HSE06 gives Ta2Ni4Al3Ge3 (I4/mmm) a computed band gap of 0.0 eV.

HSE06 predicts that Ag5Al3 (Cmmm) has a computed band gap of 0.0 eV.

PBEsol predicts that c-Zr3N4 (I-43d) (+2% biaxial strain in the (001) plane) has a cell volume per atom of 11 Å^3/atom. When unstrained Zr3N4 (I-43d) is measured, the volume is 10.94 Å³/atom (diffraction).

HSE06 gives ZnCrF6 (R-3) (-2.4% uniaxial strain along [0001]) (remark: without LO-TO splitting) a highest optical phonon frequency at Γ of 674 cm-1.

HSE06 gives Ti2MoNi (Fm-3m) (on the lattice of Ti2MoAl) a computed band gap of 0.0 eV.

WC predicts that HfRuCoAl (F-43m) (on the lattice of HfRuIrAl) has a magnetic moment of 0.0 μB per atom.

HSE06 gives TiVCr4 (F-43m) (remark: without LO-TO splitting) a highest optical phonon frequency at Γ of 455 cm-1.

rVV10 gives Nb2CdCl6 (C2/m) a cell volume per atom of 23 Å^3/atom.